Simulation summary

Crystal & Symmetry & Case & Method & Remark & Result & measured \\
\hline
cubic Fe₄N (tetrairon mononitride) & No. 221 & - & GGA-PBE & - & density of states within about 0.2 eV of the Fermi energy 0.877 states/eV per atom; spin polarisation near the Fermi level -66.08 %; largest local magnetic moment (spin contribution) 2.943 Bohr magnetons & ordered moment = 3 μB (perovskite type, for Fe, Fe(e) site) \\
monoclinic SnGeSe₂ & No. 8 & - & revPBE & without LO-TO splitting & ω_max(Γ) 177 cm⁻¹ & - \\
monoclinic TaNbSb₂O₁₀ & No. 6 & - & PET-MAD-S 1.6 (machine-learned potential) & - & lowest Γ-point phonon frequency excluding acoustic modes (imaginary reported as negative) -29.85 cm⁻¹ & - \\
trigonal Sn₃SSe₅ & No. 156 & -2% (0001) biaxial strain & PBE+D3(BJ) & - & a-axis lattice constant 3.736 angstrom; cell length c 18.28 angstrom; density 5.884 g/cm^3; ⟨dNN⟩ 2.681 angstrom; shortest center-to-vertex distance in the Se coordination polyhedron 2.699 angstrom; longest Se bond length in the first coordination shell 2.704 angstrom & - \\
tetragonal LaMnZn₂ & No. 123 & NSP calculation & GGA-PBEsol & - & density of states within about 0.4 eV of the Fermi energy 1.513 states/eV per atom; energy relative to the FM-initialized state 810.1 meV per Mn atom & - \\
Sn2GeSi & P3m1 & +2% uniaxial strain along [0001] & GFN1-xTB (tight binding) & - & E_strained − E_unstrained 2.846 meV/atom; σ_uniaxial (tensile > 0) 1.512 GPa & - \\
monoclinic PtNi₃ & No. 12 & +0.5% [001] uniaxial strain & MEAM (force field) & - & atomic volume 12.0 Å³/atom & - \\
B1 lead sulphide & - & -0.5% (001) biaxial strain & GGA-PBE & without LO-TO splitting & ω_max(Γ) 62 cm⁻¹ & unstrained PbS (Fm-3m): highest zone-centre phonon = 65 cm⁻¹ (at 300 K) \\
orthorhombic BaSrGa₄ & No. 47 & - & rSCAN & - & density of states within about 0.2 eV of the Fermi energy 0.430 states/eV per atom & - \\
monoclinic Mg₂Zn₃O₅ & No. 8 & - & LDA & - & me* 0.25 m0 & - \\
CdSnAs2 & P-4m2 & - & revTPSS & - & atomic volume 28.4 Å³/atom & - \\
hexagonal HfTiN₂ & No. 187 & in the HfZrN₂ lattice & PBEsol+SOC & - & density of states within about 0.2 eV of the Fermi energy 0.327 states/eV per atom & - \\